DFT results

compound & symmetry & system & method & remark & result & measured \\
\hline
CuScF₄ & R3̄m & - & SevenNet-0 (machine-learned potential) & - & elastic constant C11 120.4 GPa; elastic constant C12 72.96 GPa; elastic constant C13 47.57 GPa; elastic constant C33 81.97 GPa; elastic constant C44 -122.0 GPa & - \\
GeBi₄Te₇ & P3̄m1 & at 2 GPa & rev-vdW-DF2 & - & volume 31.8 Å³ per atom & - \\
CdHgZn₂S₄ & P3m1 & cell parameters taken from MgHgZn₂S₄ & HSE06@PBE & - & theoretical smallest direct gap 1.656 eV & - \\
Sn₂GeSb & Cm & - & WC & - & density of states within about 0.2 eV of the Fermi level 0.450 states/eV per atom; mean Fermi velocity 9.359 10⁵ m/s & - \\
OsSnO & Pmn2₁ & -1.2% biaxial strain parallel to (001) & PBEsol & doubtful: the gap is so narrow that the bands may be crossed or inverted & theoretical smallest direct gap 0.140 eV & - \\
Sr₂CdWO₆ & Imm2 & - & HSE06@PBE & - & theoretical smallest direct gap 4.920 eV & - \\
niobium tetrachloride & C2/m & at 0.5 GPa & PBE+D3(BJ) & - & volume 23.7 Å³ per atom & NbCl4 (C2/m) at ambient pressure: volume 24.57 Å³/atom (diffraction) \\
indium(I) selenide & I4/mmm & - & PBEsol & - & density 5.607 g/cm³; mean distance to the nearest neighbour 3.110 Å; lattice constant a 5.302 Å; mean distance from the In site to its 4 nearest neighbours 3.110 Å & In2Se (phase not stated): density 6.17 g/cm³ \\